Calculated properties

LiSbTe2 [P-3m1], -1% [0001] uniaxial strain by PBEsol -> cell volume per atom 27.3 Å³/atom
w-boron nitride, (10-10) biaxial strain, ε = -1% by PBEsol (remark: without LO-TO splitting) -> highest optical phonon frequency at Γ 1131 cm^-1 [experiment: unstrained BN (hexagonal, AA' stacking, P63/mmc): highest zone-centre phonon = 1366 cm⁻¹ (Raman spectroscopy)]